{"compound": "Cs4CaBr6", "space_group": "R-3c", "method": "r²SCAN+rVV10", "volume [Å³/atom]": 41.1}
{"compound": "Sr2Pt2Cu", "space_group": "Immm", "method": "r²SCAN", "volume [Å³/atom]": 22.7}
{"compound": "GdPtZn2", "space_group": "Cmcm", "method": "r²SCAN", "volume [Å³/atom]": 18.5}
{"compound": "HfGeTe4", "space_group": "No. 36", "method": "rev-vdW-DF2", "volume [Å³/atom]": 29.4, "experiment": "volume = 29.03 Å³/atom (290 K, diffraction)"}
{"compound": "Mo4Cr", "space_group": "No. 87", "method": "r²SCAN", "volume [Å³/atom]": 15.0}
{"compound": "Pr3Ni4As4", "space_group": "No. 71", "method": "r²SCAN", "volume [Å³/atom]": 18.4}
{"compound": "Ba2Zn2P3", "space_group": "No. 12", "method": "r²SCAN+rVV10", "volume [Å³/atom]": 24.3}
{"compound": "PdPt3", "space_group": "No. 139", "method": "r²SCAN", "volume [Å³/atom]": 15.2}
{"compound": "Ge3N4", "space_group": "No. 159", "method": "r²SCAN", "volume [Å³/atom]": 12.4}
{"compound": "ScIn3S6", "space_group": "R-3", "system": "no spin", "method": "r²SCAN+rVV10", "volume [Å³/atom]": 21.8}
{"compound": "Ti3NbSn2C2", "space_group": "No. 156", "method": "r²SCAN+rVV10", "volume [Å³/atom]": 14.9}
{"compound": "t-LaVO4", "system": "non-spin-polarized", "method": "r²SCAN", "volume [Å³/atom]": 15.2, "experiment": "LaVO4 (P21/c): volume = 13.90 Å³/atom (293 K, diffraction)"}
{"compound": "MgSc2O4", "space_group": "No. 227", "method": "HSE06", "volume [Å³/atom]": 11.9}
{"compound": "CaW2O6", "space_group": "No. 62", "method": "r²SCAN", "volume [Å³/atom]": 12.4}
{"compound": "Ga2Se5", "space_group": "No. 12", "method": "r²SCAN+D4", "volume [Å³/atom]": 25.1}
{"compound": "Fe53Bi", "space_group": "No. 155", "method": "r²SCAN", "volume [Å³/atom]": 12.5}